First-principles data

At the DFT (PBEsol) level, PdTeS in Pca2_1, #29 shows an energy of formation of -0.28 eV/atom.

At the SevenNet-l3i5 (machine-learned potential) level, In2GeSiO7 in Cm, #8 shows an energy of formation of -1.94 eV/atom.

According to MACE-MPA-0 (machine-learned potential), ordered LiCl0.5Br0.5 in P4/mmm, #123 has an energy of formation of -1.77 eV/atom.

At the DFT (PBEsol) level, RuCo2NiSi8 in P2/m, #10 (remark: doubtful: it includes the strain energy of another functional's geometry) shows an energy of formation of -0.49 eV/atom.

According to PET-OMat-S (machine-learned potential), Mg2Ir5NiB2 in P4/mbm, #127 has an energy of formation of -0.39 eV/atom.

According to LAK, Ga4N3As in Cm, #8 (remark: doubtful: it includes the strain energy of another functional's geometry) has an energy of formation of -0.30 eV/atom.

According to DFT (PBEsol), NaO3Br in P2_13, #198 has an energy of formation of -0.71 eV/atom. When it is measured, the formation enthalpy is -334.1 kJ/mol (298.15 K, National Bureau of Standards evaluation of thermochemical measurements).

According to rSCAN, TiTaSi4 in F222 (remark: doubtful: it includes the strain energy of another functional's geometry) has an energy of formation of -0.49 eV/atom.

At the r2SCAN meta-GGA level, a sheet of HfSSe in Cm (1 layer) (remark: doubtful: it includes the strain energy of another functional's geometry) shows an energy of formation of -1.68 eV/atom.

At the MACE-MPA-0 (machine-learned potential) level, CoPtNiAl3 in C2/m, #12 shows an energy of formation of -0.72 eV/atom.

According to PET-MAD-S 1.6+D3(BJ) (machine-learned potential), a two-dimensional structure of BiSbSeTe2 in C2/m, #12 (1 layer) has an energy of formation of -0.23 eV/atom.

At the PET-OMat-S (machine-learned potential) level, CuGaSSe in P3m1, #156 shows an energy of formation of -0.41 eV/atom.

According to SevenNet-0+D3(BJ) (machine-learned potential), a two-dimensional structure of ordered GaTe0.25Se0.75 in P2/m, #10 (1 layer) has an energy of formation of -0.45 eV/atom.

According to DFT (PBE), Ga2Al5 in R-3m, #166 has an energy of formation of 0.02 eV/atom.

At the optB88-vdW level, Co3Ni2Si10 in Immm, #71 (remark: doubtful: it includes the strain energy of another functional's geometry) shows an energy of formation of -0.35 eV/atom.

At the DFT (PBE) level, SrAl4 in I4/mmm, #139 (remark: doubtful: it includes the strain energy of another functional's geometry) shows an energy of formation of -0.23 eV/atom.

According to PET-MAD-S 1.6+D3(BJ) (machine-learned potential), Ga2PAs in Pmc21 has an energy of formation of -0.46 eV/atom.

According to DFT (PBE), InScAlGaO6 in R3, #146 has an energy of formation of -2.44 eV/atom.

According to optB88-vdW, AuGaAl in P4mm, #99 (remark: doubtful: it includes the strain energy of another functional's geometry) has an energy of formation of -0.17 eV/atom.

At the DFT (PBEsol) level, CoNi2Cu2 in I4/mmm shows an energy of formation of 0.09 eV/atom.

At the DFT (PBEsol) level, ordered Sr0.25Ca0.25Ba0.5ZrO3 in I4/mmm, #139 shows an energy of formation of -3.35 eV/atom.

According to DFT (PBEsol), In2Ga2P2SbAs in Cm has an energy of formation of -0.16 eV/atom.

According to PET-OMat-S (machine-learned potential), orthorhombic Cu2GeSe3 in Imm2 has an energy of formation of -0.24 eV/atom. As measured, Cu2GeSe3 (Imm2) has a formation enthalpy of -173.9 kJ/mol, or -0.3004 eV/atom (298 K, EMF).

At the PET-OMat-S (machine-learned potential) level, Ti2CSi in Pmc2_1, #26 shows an energy of formation of -0.48 eV/atom.

According to PET-MAD-S 1.6 (machine-learned potential), MgY2 in R32, #155 has an energy of formation of 0.06 eV/atom.

At the revTPSS level, SrCaSn in Pnma, #62 (remark: doubtful: it includes the strain energy of another functional's geometry) shows an energy of formation of -0.73 eV/atom.

According to MACE-MPA-0 (machine-learned potential), CoCu in P-3m1, #164 has an energy of formation of 0.06 eV/atom.

According to AM05, ilmenite-type magnesium metagermanate in R-3, #148 (remark: doubtful: it includes the strain energy of another functional's geometry) has an energy of formation of -2.11 eV/atom. In experiments on MgGeO3 (phase not stated), the formation enthalpy is -1208.3 kJ/mol, or -2.5046 eV/atom (298 K).

According to DFT-LDA, Ag2Cu3Cl4Br in R3m, #160 (remark: doubtful: it includes the strain energy of another functional's geometry) has an energy of formation of -0.47 eV/atom.

At the rev-vdW-DF2 level, LaPd2Sb2 in P4/nmm, #129 (remark: doubtful: it includes the strain energy of another functional's geometry) shows an energy of formation of -0.77 eV/atom.

At the DFT (PBE) level, La3Ni2B2N3 in I4/mmm, #139 (remark: doubtful: it includes the strain energy of another functional's geometry) shows an energy of formation of -1.01 eV/atom.

According to r2SCAN meta-GGA, ordered Zr0.5Ti0.5Ga0.25Al0.75 in P2/m, #10 has an energy of formation of -0.45 eV/atom.